{"compound": "GeSi", "space_group": "P21", "method": "HSE06", "volume per atom [Å^3/atom]": 21.4}
{"compound": "ScZrTa2N4", "space_group": "P-3m1", "method": "r2SCAN", "volume per atom [Å^3/atom]": 11.0}
{"compound": "wurtzite-derived MgGeN2", "method": "r2SCAN", "volume per atom [Å^3/atom]": 11.8}
{"compound": "Ra4Sn", "space_group": "P4/nbm", "method": "r2SCAN", "volume per atom [Å^3/atom]": 62.8}
{"compound": "LiSrAgSiS4", "space_group": "I-4", "method": "HSE06+D3", "volume per atom [Å^3/atom]": 20.0}
{"compound": "CeHfO4", "space_group": "P-4m2", "method": "HSE06", "volume per atom [Å^3/atom]": 12.0}
{"compound": "zinc-blende AlN", "method": "r2SCAN+rVV10", "volume per atom [Å^3/atom]": 10.4, "experiment": "AlN (P63mc): volume = 10.43 Å³/atom (diffraction)"}
{"compound": "Mg4RhCu6P6", "space_group": "Im-3m", "method": "PBEsol", "volume per atom [Å^3/atom]": 13.7}
{"compound": "BaHfTe3", "space_group": "Pnma", "method": "r2SCAN+rVV10", "volume per atom [Å^3/atom]": 34.0}
{"compound": "MoRuB", "space_group": "Pmma", "method": "r2SCAN", "volume per atom [Å^3/atom]": 11.5}
{"compound": "Cu3Sn", "space_group": "P63/mmc", "method": "r2SCAN", "volume per atom [Å^3/atom]": 14.0, "experiment": "Cu3Sn (Cmcm): volume = 14.27 Å³/atom (293 K, diffraction)"}
{"compound": "ZrNb2Pb", "space_group": "P4_2/mmc", "method": "r2SCAN", "volume per atom [Å^3/atom]": 20.3}
{"compound": "HfMo6S8", "space_group": "P1", "method": "r2SCAN", "volume per atom [Å^3/atom]": 18.4}
{"compound": "Ca2LuSnN", "space_group": "P4/mmm", "method": "r2SCAN+rVV10", "volume per atom [Å^3/atom]": 21.6}
{"compound": "SiO2", "space_group": "C2/c", "method": "r2SCAN", "volume per atom [Å^3/atom]": 11.3, "experiment": "SiO2 (P3221): volume = 12.54 Å³/atom (diffraction)"}
{"compound": "Ag3InO6", "space_group": "C2/m", "method": "r2SCAN", "volume per atom [Å^3/atom]": 13.0}
{"compound": "Gd2Y2O4TeF2", "space_group": "I4/mmm", "method": "HSE06", "volume per atom [Å^3/atom]": 16.4}
{"compound": "Ni2Be2P", "space_group": "P3m1", "method": "r2SCAN", "volume per atom [Å^3/atom]": 10.2}
{"compound": "La2CuScO6", "space_group": "P2_1/c", "method": "r2SCAN+U", "volume per atom [Å^3/atom]": 12.5}
{"compound": "TlMnIBr2", "space_group": "Pnma", "method": "HSEsol", "volume per atom [Å^3/atom]": 30.5}
{"compound": "Fe3GaAsTe3", "space_group": "P-3m1", "method": "r2SCAN", "volume per atom [Å^3/atom]": 23.2}
{"compound": "InSbSeS2", "space_group": "Pnma", "method": "r2SCAN+rVV10", "volume per atom [Å^3/atom]": 24.7}
{"compound": "BNSe", "space_group": "P2_1", "method": "r2SCAN+rVV10", "volume per atom [Å^3/atom]": 15.5}
{"compound": "Hf2TlC MAX phase", "method": "r2SCAN", "volume per atom [Å^3/atom]": 17.7}